Simulation summary

clausthalite (PbSe) was studied in HSE06, where its calculated lowest direct band-gap energy E_dir equals 0.684 eV. Experiment gives PbSe (Fm-3m) a smallest direct gap of 0.29 eV (rocksalt, 300 K, direct).

Within vdW-DF2, CuAu-ordered CuInSe2 (at 0.5 gigapascals) is found to have a lowest zone-center optical phonon frequency (negative if imaginary) of 46.91 1/cm.

Mo2Ru3 in R-3m, No. 166 (+2% (10-10) biaxial strain) was studied in PBE, where its average DOS within approximately ±0.2 eV of the Fermi level equals 1.228 states/eV per atom, its strain energy per atom equals 14.99 meV atom⁻¹ and its mean in-plane stress σ∥ (positive = tensile) equals 8.159 GPa.

Within PET-OMat-S (machine-learned potential), NbSn3Se8 in P-6m2, No. 187 (remark: doubtful: it includes the strain energy of another functional's geometry) is found to have a formation energy of -0.24 eV per atom.

Within PBE, TiAl2 in I41/amd (at 4 GPa) is found to have a calculated band gap Eg of 0.00 eV.

ZrTi3O8 in Cm, No. 8 (+0.8% (100) biaxial strain) was studied in LDA (remark: doubtful), where its direction-averaged hole mass mh (harmonic mean) equals 3.639 m₀.

B1 LiCl (-1% (110) biaxial strain) was studied in LDA, where its volume equals 15.1 A^3/atom. Experimentally, unstrained LiCl (Fm-3m) has a volume of 17.00 Å³/atom (diffraction).

CdZn5O6 in P-4m2 (on the lattice of MgZn5O6) was studied in PBE, where its electron band mass equals 0.09 m₀.